Computed values

AgB$_4$C$_4$In (P2/m) by PET-MAD-S 1.6 (machine-learned potential) → bulk modulus K 139 GPa
IrPtAu2 (P-6m2) by MACE-MPA-0 (machine-learned potential) → modulus of rigidity (Hill average) 41.79 GPa, E$_{VRH}$ 117.0 GPa, C$_{11}$ 329.1 GPa, C$_{12}$ 189.4 GPa, C$_{13}$ 124.6 GPa, C$_{33}$ 250.0 GPa
beta-tin(IV) nitride (P6$_3$/m) by PBE → formation energy 0.4 eV atom⁻¹
SnSi5 (P3m1) by LDA → volume per atom 22 Å³/atom
Mg2SnSiO6 (R3) by PBE+U → calculated bandgap energy 3.4 eV
zinc(II) oxide (P4/nmm) by rev-vdW-DF2 → density 4.905 g/cm^3, ⟨d$_{NN}$⟩ 2.013 Å, a 3.984 Å, cell parameter along the c axis 3.471 Å, average distance from the Zn site to its 4 nearest neighbors 2.013 Å [expt.: ZnO (zincite, P63mc): density 5.606 g/cm³]
ScAlN2 (P3m1) by PET-OMat-S (machine-learned potential) → bulk modulus K 156 GPa
SSeSn (P3m1), +1.2% biaxial strain in the (0001) plane by PBE0@PBE → calculated bandgap energy 1.9 eV [expt.: SSeSn (alloy, P-3m1): band gap 1.59 eV (nanostructure, diffuse reflectance)]
A-type scandia by PBE → CBM effective mass 0.95 m₀
cubic strontium hafnate by HSEsol → calculated direct gap E$_g$,dir 5.538 eV [expt.: SrHfO3 (Pnma): band gap 6.1 eV (film, spectroscopic ellipsometry)]
AgSbS2 (Pmmm), +1.6% biaxial strain in the (001) plane by PBE → D(E) averaged from about 0.2 eV below to about 0.2 eV above E$_F$ 0.549 states/eV per atom, average Fermi velocity 5.175 10⁵ m/s
Co$_4$Fe$_2$GePb (P4/mmm) by PW91 → calculated bandgap energy 0.0 eV